r²SCAN predicts that LaAuAl4Ge2 [R-3m] has an E_f of -0.55 eV atom⁻¹.
r2SCAN+rVV10 gives LiIn2P2 [R-3m] a computed minimum direct energy gap of 0.91 eV.
r²SCAN predicts that ZrPb₃O₆ [R3, no. 146] has a density ρ of 9.05 g/cc, a decomposition energy ΔE_d (compound minus competing phases) of 58 meV atom⁻¹ and a cohesive energy of 5.00 eV atom⁻¹.
r²SCAN gives ScAgSe₂ [R3̄m, no. 166] a m_e* of 1.24 m₀.
r2SCAN, of the electrons alone, at long wavelengths gives Zn2Br7Cl [C2/c] a birefringence Δn of 1.007 and a refractive index (RI) of 2.102.
r2SCAN+rVV10 predicts that Cs₂TeSe₂ [Cmc2₁, no. 36] has a dn_avg/dP of 161.68 10⁻³ per GPa, a stress-optical constant C_max of 177.6 per TPa, a max. AOFM for longitudinal acoustic waves of 955.25 10⁻¹⁵ s³/kg and a max. Brillouin FOM (n⁷p²/ρv) of 14440 10⁻⁹ m² s/kg.
HSE06 gives Cd₃Sr₃Sb₄ [I4̄3d, no. 220] a computed minimum direct energy gap of 1.20 eV and a computed band gap with SOC of 0.84 eV.
r2SCAN+rVV10, calibrated predicts that malayaite (SnCaSiO₅) has a tin-119 chemical isomer shift of 0.00 mm/s.
r2SCAN+rVV10 predicts that Ba3Zr2Te2S5 [I4/mmm] has an atomic volume of 28.7 Å³ per atom.
PBEsol, from the Fermi surface predicts that Hg₄Ca₃Po [R3̄m, no. 166] has a ⟨ħω_p⟩ of 2.95 eV.
PBEsol, for the best-conducting or the mean polarisation predicts that RhAs₂ [Pa3̄, no. 205] (wavelength: 800, thickness: 10) has a lowest plasmon energy (best-conducting or mean polarization) of 22.46 eV.
a calculation of effective masses (r2SCAN on HSE06's structure, without spin-orbit coupling) predicts that TaHfYO₆ [Pc, no. 7] has a r²SCAN mean hole effective mass m_h* of 4.24 m₀, a m*_DOS,e of 3.16 m₀, an electron effective mass in the lightest direction of 2.12 m₀, a splitting between the lowest and next conduction bands at the conduction band minimum of 0.25 eV, a hole DOS mass of 5.41 m₀ and an effective hole mass m_h* along the direction of smallest mass of 1.77 m₀.
r2SCAN+rVV10 predicts that NaCl has a wavenumber of the softest optical phonon of 184 cm^-1, a top of the phonon spectrum at Γ with the LO–TO correction applied of 269 cm^-1 and a Na vibrational wavenumber (in phase with its own images) of 168 cm^-1.
HSE06 predicts that Cd₆Ti₆O₂₀Te [P1, no. 1] has a computed electronic band gap of 3.75 eV.
r²SCAN predicts that Ru₂LuP₂ [I4/mmm, no. 139] has a density ρ of 9.64 g/cc, a decomposition energy ΔE_d (compound minus competing phases) of -11 meV atom⁻¹, a cohesive energy of 5.82 eV atom⁻¹ and a density of states at the Fermi energy of 0.35 per eV per atom.
r²SCAN gives Be₂RuSi [I4/mmm, no. 139] a density ρ of 5.79 g/cc, a cohesive energy of 4.91 eV atom⁻¹ and a density of states at the Fermi energy of 0.339 per eV per atom.
a learned potential, quasi-harmonic to first order, on a structure that the potential relaxed and DFT didn't gives RhYB₄ [Cmmm, no. 65] an α_L (directional avg., 300 K, ML potential) of 6.8 ppm/K, an average linear CTE (300–1000 K, MLIP) of 8.5 ppm/K, an average Grüneisen parameter at 300 K from a machine-learning potential of 1.57, a (∂P/∂T)_V at 300 K from a machine-learned interatomic potential of 4.33 MPa/K, a lattice thermal expansion coefficient (1/a)(da/dT) at 300 K with an ML potential of 5.4 ppm/K and a b-axis CTE at 300 K (ML potential) of 5.2 ppm/K.
r²SCAN gives Zn₃Pt₅Mg₂ [Pmmm, no. 47] an atomic volume of 14.6 Å³ per atom.
HSE06 gives Ag₂Te₃ [P2₁2₁2, no. 18] a computed electronic band gap of 0.86 eV.
HSE06 gives Sr3W2O9 [R-3c] a computed electronic band gap of 4.95 eV.
r²SCAN predicts that ThMgN₂ [P6₃/mmc, no. 194] has a density ρ of 8.45 g/cc and a cohesive energy of 5.57 eV atom⁻¹.
r²SCAN predicts that CeRu3C [Pm-3m] has a total magnetic moment per atom of 0.00 Bohr magnetons per atom.
r²SCAN gives Fe2P-type Mn2P [P-62m] (remark: the magnetic order is undecided) a total magnetic moment per atom of 1.37 Bohr magnetons per atom.
r²SCAN predicts that RaMg(CO3)2 [R-3m] has a total magnetic moment per atom of 0.00 Bohr magnetons per atom.
r2SCAN+rVV10 predicts that Hf₂AlSbTe₂ [P4̄m2, no. 115] has an atomic volume of 22.5 Å³ per atom.
r2SCAN+U gives Cr2TeO6 [P42/mnm] a total magnetic moment per atom of 0.00 Bohr magnetons per atom.
phonons alone in PBEsol, at 300 K predicts that Cd₃Mg₃Sc₂ [P4̄m2, no. 115] has an electron mean free path λ (300 K) of 13.0 nm.
PBEsol predicts that PdTe2 [P-3m1] has a density ρ of 8.38 g/cc and a density of states at the Fermi energy of 0.48 per eV per atom. Experiment gives it a density of 8.29 g/cm³ (CdI2 type, polycrystal).
r²SCAN gives TiLi₂S₃ [C2/c, no. 15] a total magnetic moment per atom of 0.00 Bohr magnetons per atom.
r²SCAN gives Ni₃CoLuP₂ [Pmn2₁, no. 31] a computed electronic band gap of 0.00 eV.
PBEsol, at 300 K with vibrations predicts that PrBr₃ [P6₃/m, no. 176] has a V(300 K) from PBEsol including phonons of 30.20 Å³ per atom. In experiments on it, the volume is 29.59 Å³/atom (diffraction).
r²SCAN gives TlTaSe2 [P-6m2] an atomic volume of 25.1 Å³ per atom.